trigonal VTiI6 (space group P-31m, trigonal), -0.5% strain applied along the [0001] axis | PBE+D3(BJ) | volume: 34 Å^3/atom
monoclinic GeSi2N4 (space group Pm, monoclinic), (100) in-plane biaxial strain of -3.6% | LDA (remark: doubtful) | effective mass of electrons: 0.94 m₀
trigonal Ga2BAl3N6 (space group P31m, trigonal), (0001) in-plane biaxial strain of -2% | HSE06@PBE | calculated direct gap Eg,dir: 5.022 eV
GeSiO4 (space group P-6m2) | PET-OMAD-S (machine-learned potential) | volume: 19 Å^3/atom
tetragonal Hg5STe4 (space group I4/mmm, tetragonal) | PET-MAD-S 1.6 (machine-learned potential) | volume: 27 Å^3/atom
orthorhombic Mn3Ta3Sb2 (space group Pmm2, orthorhombic) | r2SCAN | density of states within about 0.2 eV of the Fermi energy: 0.877 states/eV per atom | DOS spin polarization near EF: 3.94 % | maximum local spin moment: 3.246 μ_B
tetragonal TeI2 (space group P4_2/mnm, tetragonal), at the lattice parameters of SeI2 | LDA | calculated bandgap energy: 0.2 eV
trigonal TiSnSSe3 (space group P3m1, trigonal) | r²SCAN+rVV10 | calculated direct gap Eg,dir: 0.431 eV
AsSbSeTe2, sheet | TPSS | electron affinity χ: 4.3 eV
Ba2OsAlS6 (space group Fm-3m) | LDA | density of states within about 0.2 eV of the Fermi energy: 0.776 states/eV per atom
hexagonal ScGaLu2O6 (space group P-6m2, hexagonal) | MACE-MPA-0+D3(BJ) (machine-learned potential) | volume: 12 Å^3/atom
rhombohedral AlCu6Pt (space group R-3m, rhombohedral) | EAM (force field) | lowest ω_opt(Γ) (< 0 if imaginary): 76.36 cm⁻¹
tetragonal PbSiGe2 (space group P-4m2, tetragonal) | PBEsol | density of states within about 0.2 eV of the Fermi energy: 0.091 states/eV per atom
monoclinic MnMg2Se3 (space group C2/m, monoclinic), (100) in-plane biaxial strain of +2% | PET-OMat-S (machine-learned potential) | volume: 21 Å^3/atom
rhombohedral ScGaIn3N5 (space group R3m, rhombohedral) | PET-OMat-S (machine-learned potential) | formation energy from the elements: -0.4 eV atom⁻¹
fluorite TiO2 (space group Fm-3m) | MACE-MPA-0 (machine-learned potential) | volume: 9 Å^3/atom; vs experiment: TiO2 (P42/mnm): volume = 10.41 Å³/atom (diffraction)
trigonal Ga4TeSe2S (space group P3m1, trigonal), P3m1 site ordering, fraction of unlike pairs = 12% | PBE+D4 | reciprocal of the direction-averaged inverse hole effective mass: 0.290 m₀
hexagonal Ir (space group P6_3/mmc, hexagonal) | r²SCAN+rVV10 | density of states within about 0.2 eV of the Fermi energy: 0.980 states/eV per atom | avg. Fermi velocity vF: 5.852 10⁵ m/s
Ti2TaCo6Al3 (space group Pmm2), +1.5% biaxial strain in the (001) plane, other dimensions held | PBEsol | calculated bandgap energy: 0.0 eV
orthorhombic CrSc2KF10 (space group Pmma, orthorhombic) | PBE+U | lattice parameter a: 7.889 Å | unit-cell parameter b: 7.589 Å | lattice constant c: 6.578 Å
tetragonal Ni2FeMn (space group P4/mmm, tetragonal), (001) plane strained biaxially by -3%, remaining dimensions unchanged | PBEsol | ⟨dNN⟩: 2.402 Å | minimum first-shell distance around Mn: 2.402 Å | first-shell Mn bond distance (max.): 2.452 Å
marshite (CuI), (111) in-plane biaxial strain of -1.5% | PBEsol (remark: doubtful) | static dielectric constant: 8; vs experiment: unstrained CuI (F-43m): static permittivity = 6.5 (experimental value quoted from Hanson et al.)
SbSBr (space group Pnma) | rev-vdW-DF2 | reciprocal of the direction-averaged inverse hole effective mass: 0.727 m₀
rhombohedral AlGa3P3As (space group R3m, rhombohedral), (11-20) in-plane biaxial strain of -4.5% | PBEsol | lattice strain perpendicular to the (11-20) planes: 3.162 %
TiSn2SSe5 (space group P3m1), +3% uniaxial strain along [11-20], other dimensions held | LDA | calculated bandgap energy: 0.0 eV
hexagonal ZrSiC2 (space group P6_3mc, hexagonal), (0001) in-plane biaxial strain of +2.4% | PET-OMAD-S+D3(BJ) (machine-learned potential) | volume: 13 Å^3/atom
monoclinic W2As3 (space group C2/m, monoclinic), +1.6% strain applied along the [100] axis | PBE | density of states within about 0.2 eV of the Fermi energy: 0.392 states/eV per atom | total energy per atom referenced to zero strain: 1.535 meV/atom | uniaxial stress (+ tensile, − compressive): 1.636 GPa
ZrNBr, isolated sheet, ε_biax = -2% in plane | HSE06@PBE | calculated direct gap Eg,dir: 3.366 eV
cubic WS3 (space group Pm-3m, cubic) | LDA (remark: doubtful) | energy relative to the P4/nmm phase: 9.34 meV/atom
CsCl-type AgLa | WC | density of states within about 0.2 eV of the Fermi energy: 1.084 states/eV per atom | avg. Fermi velocity vF: 4.458 10⁵ m/s
rhombohedral PbGeP2 (space group R3m, rhombohedral) | rev-vdW-DF2 | lattice parameter a: 3.847 Å | lattice constant c: 26.02 Å | crystal density: 5.105 g cm⁻³ | ⟨dNN⟩: 2.425 Å | minimum first-shell distance around Ge: 2.302 Å | first-shell Ge bond distance (max.): 2.438 Å
2H-GaSb | PBEsol | lowest ω_opt(Γ) (< 0 if imaginary): 35.37 cm⁻¹